Compound	Space group	Case	Method	Remark	Result	measured
MgCa2S3	P-3m1	Se at the S position (Se_S) (next to 6 Ca), 1 out of 12	GW (G₀W₀@PBEsol)	-	calculated largest spacing between adjacent energy levels near the Fermi level 4.055 eV; calculated electronic gap between occupied and empty levels 4.055 eV	-
Al4Mg2Si5O18	Cccm	neutral Al vacancy (V_Al) (site 2 of 2), 58-atom simulation cell	r²SCAN	-	calculated largest spacing between adjacent energy levels near the Fermi level 3.797 eV; calculated electronic gap between occupied and empty levels 0.695 eV	-
Al4Ga2P3As3	Pmm2	neutral Ga on the Al site (Ga_Al) (site 1 of 4), 24-atom simulation cell	HSE06	-	calculated largest spacing between adjacent energy levels near the Fermi level 1.968 eV; calculated electronic gap between occupied and empty levels 1.968 eV	-
ordered BeS0.5Se0.5	P-4m2	As at the S position (As_S), 25% As-doped	HSE06	doubtful: the moment doesn't fit the electron count, so bands are partly filled on this k-mesh	calculated largest spacing between adjacent energy levels near the Fermi level 1.677 eV; calculated electronic gap between occupied and empty levels 0.000 eV; net spin magnetization integrated over the cell 0.750 μ_B; maximum site-projected spin moment 0.210 μ_B	-
RbMnO6I	P312	neutral H interstitial, 27-atom cell	B3LYP	doubtful	calculated largest spacing between adjacent energy levels near the Fermi level 1.965 eV	-
ZnNaP	P6_3/mmc	neutral Kr interstitial (Kr_i), 24-atom simulation cell	rev-vdW-DF2	-	calculated largest spacing between adjacent energy levels near the Fermi level 0.957 eV; calculated electronic gap between occupied and empty levels 0.957 eV	-
ordered CaSn0.75Ge0.25N2	R-3m	-	r2SCAN0	-	calculated largest spacing between adjacent energy levels near the Fermi level 3.529 eV; calculated electronic gap between occupied and empty levels 3.529 eV	-
Ta2AlLaO8	Cm	neutral Ta vacancy (V_Ta) (site 2 of 2), 48-atom simulation cell	r²SCAN	-	calculated largest spacing between adjacent energy levels near the Fermi level 2.443 eV; calculated electronic gap between occupied and empty levels 0.697 eV	-
ordered Ge0.5Si0.5O2	P-42_1m	-	LDA	-	calculated largest spacing between adjacent energy levels near the Fermi level 2.884 eV; calculated electronic gap between occupied and empty levels 2.884 eV	-
ordered Ga0.375Al0.625P0.875As0.125	R3m	-	HSEsol	-	calculated largest spacing between adjacent energy levels near the Fermi level 2.032 eV; calculated electronic gap between occupied and empty levels 2.032 eV	-
Ca3MnN3	Cmcm	O substituting for N (5-fold site), 1 in 12	HSE12	-	calculated largest spacing between adjacent energy levels near the Fermi level 1.420 eV; calculated electronic gap between occupied and empty levels 1.420 eV; net spin magnetization integrated over the cell 1 μ_B; maximum site-projected spin moment 3.048 μ_B	-
wurtzite ZnO	P6_3mc	Sn at the Zn position (Sn_Zn), 1 out of 18	HSE06	-	calculated largest spacing between adjacent energy levels near the Fermi level 1.591 eV; calculated electronic gap between occupied and empty levels 1.591 eV	undoped ZnO (P63mc): band gap = 3.2 eV (bulk)
Sc5In3N8	P4mm	-	DD-r2SCANH	-	calculated largest spacing between adjacent energy levels near the Fermi level 1.265 eV; calculated electronic gap between occupied and empty levels 1.265 eV	-
LaSe2	Pma2	I substituting for Se (site 1 of 4), 1 in 16	HSE06	-	calculated largest spacing between adjacent energy levels near the Fermi level 0.544 eV; calculated electronic gap between occupied and empty levels 0.000 eV	LaSe2 (P21/c): band gap = 1.06 eV (film, optical transmission)
Zn4Hg2STe5	Cm	neutral Zn vacancy (V_Zn) (site 4 of 4), 36-atom simulation cell	HSE06	-	calculated largest spacing between adjacent energy levels near the Fermi level 1.155 eV; calculated electronic gap between occupied and empty levels 0.000 eV	-
ordered Sn0.5Ge1.5SiN4	R-3m	-	HSE06	-	calculated largest spacing between adjacent energy levels near the Fermi level 2.609 eV; calculated electronic gap between occupied and empty levels 2.609 eV	-